Simulation summary

TiSnS2TeSe (P3m1, #156), 1/1 superlattice by rev-vdW-DF2 → computed E_g 0.00 eV
ordered NbSTe0.5Se0.5 (R3m, #160), 1/1 superlattice by rev-vdW-DF2 → mean atomic volume 21.9 Å^3/atom
ordered InP0.5Sb0.25As0.25 (P-4m2, #115), 2/2 superlattice by GGA-PBE → mean atomic volume 29.6 Å^3/atom
ordered Ba0.5Sr0.5O2 (P4/mmm, #123), 1/1 superlattice by GGA-PBEsol → conduction-band effective mass 0.57 mₑ
SnMoNi6 (Pmm2, #25), 1/1 superlattice by DFT-LDA → mean atomic volume 11.6 Å^3/atom
ordered W0.5Mo0.5Se2 (P-6m2, #187) by GW (G0W0 from PBE) (remark: doubtful) → computed E_g 1.13 eV; vs experimental value: W0.5Mo0.5Se2 (monolayer, P63/mmc): optical gap 1.63 eV (monolayer, 12 K, photoluminescence)
Na2GeO3 (Cmc21, #36) by DFT-LDA → mean atomic volume 13.2 Å^3/atom; vs experimental value: volume 13.78 Å³/atom (diffraction)
ZrSSe, ultrathin sheet, bilayer, 180° twist, Se on top of Zr by DFT-LDA → bilayer binding energy 0.180 J m-2
Ta4Si3Ge (Pmmm) by GGA-PBEsol → computed E_g 0.00 eV
ScCdInC2 (P-4m2, #115) by GGA-PBE → mean atomic volume 17.3 Å^3/atom
ordered Ta0.5Nb0.5As0.5P0.5 (Pm, #6), 2/2 superlattice by SevenNet-0 (machine-learned potential) → formation energy -0.74 eV/atom
NiPtPd2Si4 (P-1, #2), 2/2 superlattice by GGA-PBE → formation energy -0.55 eV/atom
Nb3Hg (Pm-3n) by DFT-LDA → formation energy 0.04 eV/atom
TaS2, ultrathin sheet, parallel bilayer, S-on-Ta stacking by GGA-PBEsol → density of states within about 0.2 eV of the Fermi energy 0.717 states/eV per atom
fcc Sn by LAK → isotropically averaged Drude plasma energy 10.52 eV, mean ρ_0 × λ over crystal directions 7.100 10⁻¹⁶ Ω m²
cubic BaTiO3 by GLLB-SC (remark: doubtful) → direction-averaged hole mass m_h (harmonic mean) 1.358 mₑ
ordered In0.5Ga0.5Sb (P3m1, #156), 4/4 superlattice by r²SCAN → volumetric mass density 5.535 g/cm3, average nearest-neighbor distance ⟨d_NN⟩ 2.731 angstrom, unit cell dimension a 4.477 angstrom, unit-cell parameter c 29.59 angstrom, average bond length from In to its 4 closest atoms 2.800 angstrom, average bond length from Ga to its 4 closest atoms 2.708 angstrom
Co2NiPtCu4 (P4mm, #99), 1/1 superlattice by EAM (force field) → polycrystalline shear modulus in the Voigt-Reuss-Hill approximation 54.84 GPa, modulus of elasticity (Hill average) 145.2 GPa, stiffness matrix element C11 224.3 GPa, stiffness matrix element C12 67.36 GPa, stiffness matrix element C13 119.2 GPa, stiffness matrix element C33 174.7 GPa
ordered Hf0.5Ti0.5 (P-6m2, #187), 1/1 superlattice by RPBE → mean atomic volume 20.7 Å^3/atom
CuAuAgIn (P4/mmm, #123), 1/1 superlattice by GGA-PBE → density of states within about 0.4 eV of the Fermi energy 0.277 states/eV per atom
Ca3Pb (Pm-3m, #221) by AM05 → computed E_g 0.00 eV
HfTe2, sheet, two layers, parallel, Te over Hf by GGA-PBEsol → work function 4.75 eV
WS2, ultrathin sheet by PBE+D3(BJ) → ionization energy 5.69 eV
MnCo2Ni (P3m1, #156) by SevenNet-0 (machine-learned potential) → formation energy 0.06 eV/atom